First-principles data

According to PBE+D3(BJ), hexagonal AgNa2Sn (P6_3/mmc) (ε = +2.25% along [0001], all other strain components zero) has an electronic DOS in a window of about ±0.2 eV centered on the Fermi energy of 0.542 states/eV per atom, an energy relative to the unstrained structure of 3.715 meV per atom and a σ (uniaxial, tension positive) of 0.617 GPa.
At the GGA-PBE level, monoclinic As3W2 (C2/m) (+0.8% uniaxial strain parallel to [100]) shows an electronic DOS in a window of about ±0.2 eV centered on the Fermi energy of 0.385 states/eV per atom, an energy relative to the unstrained structure of 0.416 meV per atom and a σ (uniaxial, tension positive) of 0.938 GPa.
At the DFT-LDA level, NiW (P4/mmm) shows an electronic DOS in a window of about ±0.2 eV centered on the Fermi energy of 0.882 states/eV per atom, an average electron speed at the Fermi level of 4.399 10⁵ m/s, a Voigt–Reuss–Hill shear modulus of 114.8 GPa, a VRH-averaged elastic modulus E of 305.9 GPa, a C11 of 542.2 GPa and a C12 of 151.5 GPa.
According to optB88-vdW, RbAgF3 (I4/mcm) has an electronic DOS in a window of about ±0.2 eV centered on the Fermi energy of 0.229 states/eV per atom.
At the GGA-PBE level, rock-salt CNb (Fm-3m) (using the NbN cell parameters) shows an electronic DOS in a window of about ±0.2 eV centered on the Fermi energy of 0.343 states/eV per atom and an average electron speed at the Fermi level of 8.507 10⁵ m/s.
According to GGA-PBE, orthorhombic ordered Hg1.5Zn1.5Ga (Amm2) (remark: doubtful) has an electronic DOS in a window of about ±0.2 eV centered on the Fermi energy of 0.370 states/eV per atom.
At the PBE+D3 level, tetragonal In2Na (I4/mmm) shows an electronic DOS in a window of about ±0.2 eV centered on the Fermi energy of 0.323 states/eV per atom and an average electron speed at the Fermi level of 9.175 10⁵ m/s.
At the GGA-PBE level, orthorhombic CuInNiSn (Pmn2_1) (using the AgCuNiSn cell parameters) shows an electronic DOS in a window of about ±0.2 eV centered on the Fermi energy of 0.375 states/eV per atom.
At the GGA-PBE level, rhombohedral CdSnTe3 (R3m) shows an electronic DOS in a window of about ±0.2 eV centered on the Fermi energy of 0.575 states/eV per atom.
According to GGA-PBEsol, Pt2GeSi (P21/m) (+3% biaxial strain in the (010) plane) has an electronic DOS in a window of about ±0.2 eV centered on the Fermi energy of 0.275 states/eV per atom, an energy relative to the unstrained structure of 17.49 meV per atom and a mean biaxial stress (tension positive) of 5.416 GPa.
According to GGA-PBE, orthorhombic As2FeMo (Pmn2_1) (-4.5% biaxial strain in (100), no Poisson relaxation) has an electronic DOS in a window of about ±0.2 eV centered on the Fermi energy of 0.496 states/eV per atom, a spin polarisation near the Fermi level of -56.03 %, a maximum site-projected spin moment of 1.718 μB, an energy relative to the unstrained structure of 78.74 meV per atom and a mean biaxial stress (tension positive) of -20.35 GPa.
According to GGA-PBE, a free-standing 2D crystal of Pt3Se4Te2 (isotropic in-plane strain of +1%) has an electronic DOS in a window of about ±0.2 eV centered on the Fermi energy of 0.273 states/eV per atom.
At the GGA-PBEsol level, monoclinic CoGeNiSi (P2_1/m) shows an electronic DOS in a window of about ±0.2 eV centered on the Fermi energy of 0.400 states/eV per atom.
According to GGA-PBEsol, tetragonal La2NiO6Ti (P4/mmm) has an electronic DOS in a window of about ±0.2 eV centered on the Fermi energy of 0.182 states/eV per atom, a spin polarisation near the Fermi level of 5.61 % and a maximum site-projected spin moment of 0.482 μB. As measured, La2NiO6Ti (P21/c) has an ordered moment of 2.05 μB (for Ni, 1.5 K, neutron powder diffraction).
At the GGA-PBEsol level, a free-standing 2D crystal of MoReSe4 (isotropic in-plane strain of -0.75%) shows an electronic DOS in a window of about ±0.2 eV centered on the Fermi energy of 0.405 states/eV per atom, an energy relative to the unstrained structure of 1.253 meV per atom and a mean in-plane stress (σxx + σyy)/2 (negative in compression) of -0.913 N/m.
According to r2SCAN+D3(BJ), trigonal ordered Hf0.5Zr0.5SeTe (P-3m1) (+3% biaxial strain in (0001), no Poisson relaxation) has an electronic DOS in a window of about ±0.2 eV centered on the Fermi energy of 0.185 states/eV per atom, an energy relative to the unstrained structure of 16.19 meV per atom and a mean biaxial stress (tension positive) of 3.081 GPa.
At the DFT-LDA level, AsSb3 (Cm) (-0.5% biaxial strain in the (100) plane) (remark: doubtful) shows an electronic DOS in a window of about ±0.2 eV centered on the Fermi energy of 0.160 states/eV per atom.
According to r2SCAN+D4, rhombohedral AsHTe3 (R-3) (2 GPa) has an electronic DOS in a window of about ±0.2 eV centered on the Fermi energy of 0.424 states/eV per atom.
According to GGA-PBEsol, rhombohedral FeNi3 (R-3m) ((11-20)-plane biaxial strain: +0.5%) has an electronic DOS in a window of about ±0.2 eV centered on the Fermi energy of 1.211 states/eV per atom, an average electron speed at the Fermi level of 2.688 10⁵ m/s, a spin polarisation near the Fermi level of -65.67 %, a maximum site-projected spin moment of 2.446 μB, an energy relative to the unstrained structure of 0.600 meV per atom and a mean biaxial stress (tension positive) of 2.046 GPa. In the lab, unstrained FeNi3 (Pm-3m) shows an ordered moment of 2.75 μB (for Fe, neutron diffraction).
According to GGA-PBEsol, monoclinic ordered Hf0.25Ti0.75Si0.5Ge0.5 (Pm) has an electronic DOS in a window of about ±0.2 eV centered on the Fermi energy of 0.285 states/eV per atom.
At the DFT-LDA level, PbSiCSn (R3m) (+1.5% shear strain between [1-100] and [0001]) shows an electronic DOS in a window of about ±0.2 eV centered on the Fermi energy of 0.315 states/eV per atom, an average electron speed at the Fermi level of 9.104 10⁵ m/s, an energy relative to the unstrained structure of -0.057 meV per atom and a shear stress component of -0.056 GPa.
According to PBE+rVV10L, Ge9Sn (Imm2) (remark: doubtful) has an electronic DOS in a window of about ±0.2 eV centered on the Fermi energy of 0.029 states/eV per atom.
At the GGA-PBEsol level, tetragonal Co6TaW (P4/mmm) (ε = -3.6% along [110], all other strain components zero) shows an electronic DOS in a window of about ±0.2 eV centered on the Fermi energy of 0.938 states/eV per atom and a maximum site-projected spin moment of 0.000 μB.
At the GGA-PBE level, rhombohedral CPTiW (R3m) ((10-10)-plane biaxial strain: +3.6%) shows an electronic DOS in a window of about ±0.2 eV centered on the Fermi energy of 0.571 states/eV per atom and an average electron speed at the Fermi level of 3.624 10⁵ m/s.
At the GGA-PBE level, VSiC2 (P3m1) shows an electronic DOS in a window of about ±0.2 eV centered on the Fermi energy of 0.436 states/eV per atom, a Voigt–Reuss–Hill shear modulus of 94.44 GPa, a VRH-averaged elastic modulus E of 245.7 GPa, a C11 of 370.4 GPa, a C12 of 118.7 GPa and a C13 of 126.5 GPa.
At the DFT-LDA level, Pd5Ge2Si3 (C2/m) (at 2 GPa) (remark: doubtful: the average over energy may be far from the value at the Fermi level itself, and can even change the other way) shows an electronic DOS in a window of about ±0.2 eV centered on the Fermi energy of 0.326 states/eV per atom.
According to DFT-LDA, cubic FeTi (Pm-3m) has an electronic DOS in a window of about ±0.2 eV centered on the Fermi energy of 0.333 states/eV per atom and an average electron speed at the Fermi level of 4.278 10⁵ m/s.
At the r2SCAN+rVV10 level, AgIn4 (I4/mmm) shows an electronic DOS in a window of about ±0.2 eV centered on the Fermi energy of 0.402 states/eV per atom.
At the GGA-PBE level, Ru (Im-3m) shows an electronic DOS in a window of about ±0.2 eV centered on the Fermi energy of 1.978 states/eV per atom and an average electron speed at the Fermi level of 3.635 10⁵ m/s.
According to GGA-PBE, tetragonal As4Mo5 (I4/m) has an electronic DOS in a window of about ±0.2 eV centered on the Fermi energy of 0.470 states/eV per atom.
At the PBE+U level, MnZnO2 (P3m1) (+1.6% uniaxial strain along [1-100]) (remark: not the ground state) shows an electronic DOS in a window of about ±0.2 eV centered on the Fermi energy of 0.044 states/eV per atom, a spin polarisation near the Fermi level of 69.19 % and a maximum site-projected spin moment of 4.480 μB.
At the GGA-PBE level, trigonal HfMoN2 (P-3m1) (+1.6% biaxial strain in (11-20), no Poisson relaxation) shows an electronic DOS in a window of about ±0.2 eV centered on the Fermi energy of 0.292 states/eV per atom, an average electron speed at the Fermi level of 3.575 10⁵ m/s, an energy relative to the unstrained structure of 12.46 meV per atom and a mean biaxial stress (tension positive) of 11.15 GPa.